DFT results

[HSEsol] BaY2Se4 [Cm]: volume per atom = 32 Å³ per atom
[r²SCAN] Ba4N2Se [#10]: volume per atom = 32 Å³ per atom
[r²SCAN] RhNiCo6 [#225]: volume per atom = 11 Å³ per atom
[LDA] HgTe [F-43m]: volume per atom = 33 Å³ per atom; vs expt.: volume 33.50 Å³/atom (diffraction)
[r²SCAN] NaSbO3 [Cmcm]: volume per atom = 12 Å³ per atom; vs expt.: NaSbO3 (R-3): volume 12.92 Å³/atom (diffraction)
[PBE] Ir7Yb4Sb6 [#229]: volume per atom = 20 Å³ per atom
[r²SCAN+rVV10] VTiO4 [#44]: volume per atom = 11 Å³ per atom
[r²SCAN] CsTbS2 [R-3m]: volume per atom = 29 Å³ per atom
[r²SCAN+U] Tl7Mn2F11 [Amm2]: volume per atom = 19 Å³ per atom
[r²SCAN] Ba3AsI3 [#47]: volume per atom = 47 Å³ per atom
[PBE] CeLi2As2 [#164]: volume per atom = 22 Å³ per atom
[r²SCAN] TiFe3Ba4O12 [#8]: volume per atom = 13 Å³ per atom
[HSE06] PtNa2H2 [#139], without spin polarization: volume per atom = 14 Å³ per atom
[r²SCAN] MnCl2 (manganese(II) chloride) [#162]: volume per atom = 22 Å³ per atom
[r²SCAN] MgFeSiO4 [Imma]: volume per atom = 10 Å³ per atom
[r²SCAN+rVV10] Ac2Ba3Sb2Se3 [#160]: volume per atom = 37 Å³ per atom
[r²SCAN+rVV10] Na2SiO3 (sodium metasilicate) [#36]: volume per atom = 13 Å³ per atom; vs expt.: volume 12.58 Å³/atom (diffraction)
[r²SCAN] Ir5Co [#129]: volume per atom = 14 Å³ per atom
[r²SCAN+rVV10] Na5CsTe3 [#164]: volume per atom = 35 Å³ per atom
[HSE06] elpasolite ScNaCs2F6: volume per atom = 18 Å³ per atom
[r²SCAN+rVV10] Ca4OF6 [#186]: volume per atom = 14 Å³ per atom
[PBE] PtSr2 [#29]: volume per atom = 35 Å³ per atom
[PBE] SnYbSr [#62]: volume per atom = 35 Å³ per atom
[r²SCAN+rVV10] cubic perovskite cesium germanium chloride: volume per atom = 29 Å³ per atom